First-principles data

| compound | space group | case | observed | method | average volume per atom [Å^3/atom] |
|---|---|---|---|---|---|
| MoTiSe2Te2 | Pm | at p = 1.5 GPa | - | DFT-LDA | 21.9 |
| C14 Laves phase Fe2Ti | - | ε_[11-20] = +3%, uniaxial | unstrained Fe2Ti (P63/mmc): volume 12.89 Å³/atom (diffraction) | MACE-MPA-0 (machine-learned potential) | 13.1 |
| NiGa2O4 (nickel gallium oxide) | R3m | ε_[0001] = +0.75%, uniaxial | - | PET-OMat-S (machine-learned potential) | 10.7 |
| ScN (scandium(III) nitride) | P6_3/mmc | starting prototype: NiAs | ScN (Fm-3m): volume 10.94 Å³/atom (diffraction) | GGA-PBEsol | 11.6 |
| TiPt2CoSi4 | Pm | +1.5% uniaxial strain along [010] | - | MACE-MPA-0 (machine-learned potential) | 14.5 |
| Ga6Ni8Hf6Be9 | Fm-3m | - | - | GGA-PBE | 12.6 |
| Mn2La3O7 | Cmcm | - | - | PBE+U | 13.9 |
| cubic lanthanum sesquioxide | Ia-3 | - | volume 18.62 Å³/atom (diffraction) | GGA-PBE | 18.6 |